First-principles data

Rb4Au4Se2TeS (Imm2), at 4 GPa by WC → computed band-gap energy 1.75 eV
B1 indium nitride by HISS (remark: doubtful) → computed band-gap energy 2.02 eV; vs expt.: InN (P63mc): band gap = 0.7 eV (photoluminescence)
LiSrZnF6 (P312), +1.5% biaxial strain in the (0001) plane by rSCAN → computed band-gap energy 0.00 eV
A15 niobium-germanium (Pm-3n), -1.5% uniaxial strain along [001] by WC → computed band-gap energy 0.00 eV; vs expt.: unstrained Nb3Ge (Pm-3n): band gap = 0 eV (a metal, no gap)
Ta5Ni (C2/m) by LDA → computed band-gap energy 0.00 eV
CdSnAsSb (R3m), +3% uniaxial strain along [0001] by HSE06 → computed band-gap energy 0.00 eV
Fe6Co3SiGe2 (C2/m) by HSE12s → computed band-gap energy 0.00 eV
Fr2AsOCl4F (I4mm) by HSEsol → computed band-gap energy 3.42 eV
BeCN2 (I-4m2), -1% uniaxial strain along [001] by LDA → computed band-gap energy 3.48 eV
InSbGeTe4 (R3m), -1% biaxial strain in the (0001) plane by SCAN (remark: doubtful: the gap is so narrow that the bands may be crossed or inverted) → computed band-gap energy 0.13 eV
SnCSi6 (Pmm2) by HSEsol → computed band-gap energy 0.00 eV
InAl2N3 (I-4m2), +1% biaxial strain in the (001) plane by TASK → computed band-gap energy 2.77 eV